Calculated properties

orthorhombic GdScO3 by PBEsol, at the excited state's structure → energy depth of the 5d state of trivalent cerium below the conduction-band edge 0.47 eV
AlSb by r2SCANh → volume per atom 29.3 Å^3/atom [measured: volume = 28.86 Å³/atom (diffraction)]